Calculated properties

MgZn2-type BaMg2 by PBE -> volume 33.8 Å³ per atom [observed: volume = 34.16 Å³/atom (diffraction)]
tetragonal barium europium vanadium oxide BaEuV2O6 (P4/mmm, no. 123) by PBEsol -> magnetization M 0.70 μB per atom
TiPt2PdSi4 (Pm), -1.5% biaxial strain in the (001) plane by LDA -> volume 14.5 Å³ per atom
trigonal AlB3N3P (P3m1, no. 156), at a pressure of 1 GPa by GFN1-xTB (tight binding) -> volume 8.6 Å³ per atom